{"formula": "CsZnPbSb", "sg": "I4/mmm", "xc": "r²SCAN+rVV10", "largest local moment [μB]": 0.15, "magnetisation μ0M [T]": 0.00, "absolute value of the spin polarization at EF [%]": 0.00, "energy by which FM order is favored over the best competing order [meV per magnetic atom]": -17.9}
{"formula": "La2MnO4", "sg": "P42/ncm", "xc": "r²SCAN+U", "largest local moment [μB]": 4.02, "magnetisation μ0M [T]": 0.00, "energy by which FM order is favored over the best competing order [meV per magnetic atom]": -63}
{"formula": "Co3PtBe4", "sg": "P4/mmm", "xc": "r²SCAN", "largest local moment [μB]": 0.96, "magnetisation μ0M [T]": 0.00, "absolute value of the spin polarization at EF [%]": 0.00, "energy by which FM order is favored over the best competing order [meV per magnetic atom]": -33}
{"formula": "LiMnAg", "sg": "P4/nmm", "xc": "r²SCAN", "largest local moment [μB]": 4.00, "magnetisation μ0M [T]": 0.00, "absolute value of the spin polarization at EF [%]": 0.00, "energy by which FM order is favored over the best competing order [meV per magnetic atom]": -171.3}
{"formula": "Fe2VF6", "sg": "P42/mnm", "xc": "r²SCAN+U", "largest local moment [μB]": 3.46, "magnetisation μ0M [T]": 0.00, "energy by which FM order is favored over the best competing order [meV per magnetic atom]": -19}
{"formula": "Ag2Zn2Fe(PO4)3", "sg": "Cc", "xc": "GGA-PBEsol", "largest local moment [μB]": 3.68, "magnetisation μ0M [T]": 0.00, "energy by which FM order is favored over the best competing order [meV per magnetic atom]": -31}
{"formula": "C40 VSi2", "xc": "r²SCAN", "remark": "the magnetic order is undecided", "largest local moment [μB]": 0.18, "magnetisation μ0M [T]": 0.06, "absolute value of the spin polarization at EF [%]": 16, "energy by which FM order is favored over the best competing order [meV per magnetic atom]": 1}
{"formula": "W3Mn", "sg": "Fm-3m", "xc": "r²SCAN+rVV10", "largest local moment [μB]": 2.69, "magnetisation μ0M [T]": 0.35, "absolute value of the spin polarization at EF [%]": 48, "energy by which FM order is favored over the best competing order [meV per magnetic atom]": 82}
{"formula": "U2Mn2C3", "sg": "C2/m", "xc": "r²SCAN", "largest local moment [μB]": 1.80, "magnetisation μ0M [T]": 0.00, "absolute value of the spin polarization at EF [%]": 0.00, "energy by which FM order is favored over the best competing order [meV per magnetic atom]": -84}
{"formula": "K2FeO3", "sg": "Cmcm", "xc": "r²SCAN+U", "largest local moment [μB]": 3.11, "magnetisation μ0M [T]": 0.00, "energy by which FM order is favored over the best competing order [meV per magnetic atom]": -109}
{"formula": "Cu4ZnTa2SbO12", "sg": "P1", "xc": "r²SCAN+U", "largest local moment [μB]": 0.69, "magnetisation μ0M [T]": 0.00, "energy by which FM order is favored over the best competing order [meV per magnetic atom]": -3.7}
{"formula": "NiMoO4", "sg": "Cmcm", "xc": "r²SCAN+U", "largest local moment [μB]": 1.70, "magnetisation μ0M [T]": 0.00, "energy by which FM order is favored over the best competing order [meV per magnetic atom]": -3, "observed": "NiMoO4 (C2/m): ordered moment = 1.62 μB (for Ni, 1.5 K, neutron powder diffraction)"}
{"formula": "BaPr2Cu2", "sg": "Cmmm", "xc": "r²SCAN+rVV10", "remark": "4f moments left out; the magnetic order is undecided", "largest local moment [μB]": 0.07, "magnetisation μ0M [T]": 0.02, "absolute value of the spin polarization at EF [%]": 17}
{"formula": "CdVO3", "sg": "P-1", "xc": "r²SCAN+U", "largest local moment [μB]": 0.79, "magnetisation μ0M [T]": 0.20, "energy by which FM order is favored over the best competing order [meV per magnetic atom]": 2, "observed": "CdVO3 (Pnma): net moment = 0.2 μB/atom (roughly, at 2 K, by SQUID magnetometry, on a polycrystal)"}
{"formula": "LiIn2S4", "sg": "Fd-3m", "xc": "r²SCAN", "largest local moment [μB]": 0.18, "magnetisation μ0M [T]": 0.08, "absolute value of the spin polarization at EF [%]": 78, "energy by which FM order is favored over the best competing order [meV per magnetic atom]": 5}
{"formula": "AlV3O6F2", "sg": "Pmmn", "xc": "r²SCAN+U", "remark": "the magnetic order is undecided", "largest local moment [μB]": 1.44, "magnetisation μ0M [T]": 0.39, "energy by which FM order is favored over the best competing order [meV per magnetic atom]": 0.0}
{"formula": "FeB", "sg": "P-6m2", "xc": "r²SCAN", "remark": "the magnetic order is undecided", "largest local moment [μB]": 0.15, "magnetisation μ0M [T]": 0.00, "absolute value of the spin polarization at EF [%]": 0.00, "energy by which FM order is favored over the best competing order [meV per magnetic atom]": -0.7, "observed": "FeB (FeB type, Pnma): saturation moment per atom = 0.56 μB (bulk magnetic measurements); FeB (Pnma): ordered moment = 1.1 μB (for Fe, 4 K, magnetisation)"}
{"formula": "Cs4KBaNi6O12", "sg": "P-1", "xc": "r²SCAN+U", "largest local moment [μB]": 1.62, "magnetisation μ0M [T]": 0.00, "energy by which FM order is favored over the best competing order [meV per magnetic atom]": -18}
{"formula": "HgMn2S3", "sg": "P3m1", "xc": "r²SCAN", "largest local moment [μB]": 4.18, "magnetisation μ0M [T]": 0.00, "energy by which FM order is favored over the best competing order [meV per magnetic atom]": -133}
{"formula": "Ti3Ru2O11", "sg": "C2/c", "xc": "r²SCAN", "largest local moment [μB]": 1.03, "magnetisation μ0M [T]": 0.00, "energy by which FM order is favored over the best competing order [meV per magnetic atom]": -155}
{"formula": "Ba4ScCrMo2O12", "sg": "R-3m", "xc": "r²SCAN", "largest local moment [μB]": 2.25, "magnetisation μ0M [T]": 0.04, "absolute value of the spin polarization at EF [%]": 100, "energy by which FM order is favored over the best competing order [meV per magnetic atom]": 38}
{"formula": "CoNiPt", "sg": "Ama2", "xc": "r²SCAN", "largest local moment [μB]": 2.17, "magnetisation μ0M [T]": 1.00, "absolute value of the spin polarization at EF [%]": 67, "energy by which FM order is favored over the best competing order [meV per magnetic atom]": 104}
{"formula": "Ca3Co2O7", "sg": "Cmc21", "xc": "r²SCAN", "largest local moment [μB]": 0.87, "magnetisation μ0M [T]": 0.00, "energy by which FM order is favored over the best competing order [meV per magnetic atom]": -6}
{"formula": "GdAu3O6", "sg": "P-3", "xc": "HSE06", "remark": "the magnetic order is undecided", "largest local moment [μB]": 6.90, "magnetisation μ0M [T]": 0.60, "energy by which FM order is favored over the best competing order [meV per magnetic atom]": 0.0}
{"formula": "Mn2Ru6N", "sg": "P-3m1", "xc": "r²SCAN", "largest local moment [μB]": 2.84, "magnetisation μ0M [T]": 0.00, "absolute value of the spin polarization at EF [%]": 0.00, "energy by which FM order is favored over the best competing order [meV per magnetic atom]": -171.3}
{"formula": "CuRu3O12", "sg": "R3c", "xc": "r²SCAN+U", "remark": "the magnetic order is undecided", "largest local moment [μB]": 0.15, "magnetisation μ0M [T]": 0.04}
{"formula": "Cu3ScS4", "sg": "I-42m", "xc": "r²SCAN", "largest local moment [μB]": 0.29, "magnetisation μ0M [T]": 0.13, "absolute value of the spin polarization at EF [%]": 10, "energy by which FM order is favored over the best competing order [meV per magnetic atom]": 8}
{"formula": "Nb2VBi", "sg": "P42/mmc", "xc": "r²SCAN", "largest local moment [μB]": 1.37, "magnetisation μ0M [T]": 0.00, "absolute value of the spin polarization at EF [%]": 0.00, "energy by which FM order is favored over the best competing order [meV per magnetic atom]": -54}
{"formula": "LiCa2NiN2", "sg": "P42/mnm", "xc": "r²SCAN", "largest local moment [μB]": 0.73, "magnetisation μ0M [T]": 0.13, "energy by which FM order is favored over the best competing order [meV per magnetic atom]": 2}
{"formula": "MnWO4", "sg": "P2/c", "xc": "HSE06", "largest local moment [μB]": 4.20, "magnetisation μ0M [T]": 0.00, "energy by which FM order is favored over the best competing order [meV per magnetic atom]": -9, "observed": "ordered moment = 4.6 μB (for Mn, at a low temperature, by neutron powder diffraction, on a polycrystal)"}
{"formula": "Fe2Al2SiTe2", "sg": "P-3m1", "xc": "r²SCAN", "largest local moment [μB]": 2.11, "magnetisation μ0M [T]": 0.00, "absolute value of the spin polarization at EF [%]": 0.00, "energy by which FM order is favored over the best competing order [meV per magnetic atom]": -70}
{"formula": "TiNbTe3", "sg": "Cm", "xc": "r²SCAN+D4", "largest local moment [μB]": 0.80, "magnetisation μ0M [T]": 0.08, "absolute value of the spin polarization at EF [%]": 9}